Calculated properties

kotulskite (PdTe) (P6_3/mmc, #194) | HSE06 | average volume per atom 21.4 Å³ per atom; vs expt.: volume = 21.17 Å³/atom (diffraction)
Cu2ZnSnSe4 (I-42m, #121), uniaxial strain ∥ [110]: -1.6% | HSE06 | calculated band gap 0.69 eV; vs expt.: unstrained Cu2ZnSnSe4 (tetragonal, I-4): band gap = 1.0 eV
Ba5SrTe2Se4 (C2/m) | BEEF-vdW | calculated band gap 1.88 eV
ZrTi2Al2 (P4/mbm, #127) | LDA | calculated band gap 0.00 eV
Ba2SiO4 (I4/mmm, #139) | PBEsol | average volume per atom 13.7 Å³ per atom; vs expt.: Ba2SiO4 (Pnma): volume = 15.84 Å³/atom (diffraction)
TiTa2W3 (P4/mmm, #123) | r2SCAN | theoretical density 16.10 g/cm^3 | mean nearest-neighbour distance 2.775 angstrom | a 3.218 angstrom | c 9.571 angstrom | mean bond length between the W site and its 8 nearest neighbours 2.779 angstrom
GaAl3BP5 (R3m, #160) | GFN1-xTB (tight binding) | average volume per atom 19.8 Å³ per atom
CsNO3 (R3m, #160) | PBEsol | average volume per atom 20.5 Å³ per atom; vs expt.: CsNO3 (P31): volume = 18.00 Å³/atom (diffraction)
CsCaSb (P4/nmm, #129) | HSE06 | calculated minimum direct band gap 2.389 eV | hole effective mass (harmonic mean over directions) 2.083 m_e
NiAs-type AlAs (P6_3/mmc, #194) | HSE06 | average volume per atom 18.0 Å³ per atom; vs expt.: AlAs (F-43m): volume = 22.67 Å³/atom (diffraction)
Cd4HgS4Te (Imm2, #44), under biaxial strain of -1% in the (001) plane | HSE06 | minimum optical phonon frequency ω_min at the Γ point (imaginary modes negative) 29.20 1/cm
HfNi2Cu (I4/mmm, #139) | HSE06 | calculated band gap 0.00 eV
InGa2Al2As5 (R3m, #160) | PBEsol | elastic stiffness constant C13 34.92 GPa | elastic stiffness constant C33 134.7 GPa | elastic stiffness constant C44 32.80 GPa | VRH Poisson's ratio 0.265 | Vickers hardness predicted by an empirical model 5.640 GPa | longitudinal wave speed c_L in a polycrystal 4.947 km s⁻¹
Ba2Pb2P2O (I4/mmm, #139) | PBEsol | bulk modulus B 51 GPa
TiNiGe (Pnma, #62), under biaxial strain of +0.75% in the (001) plane | HSE06 (remark: doubtful: the gap is so narrow that the bands may be crossed or inverted) | calculated band gap 0.13 eV
Cd3HgSeTe3 (R3m) | r2SCAN | minimum optical phonon frequency ω_min at the Γ point (imaginary modes negative) 19.72 1/cm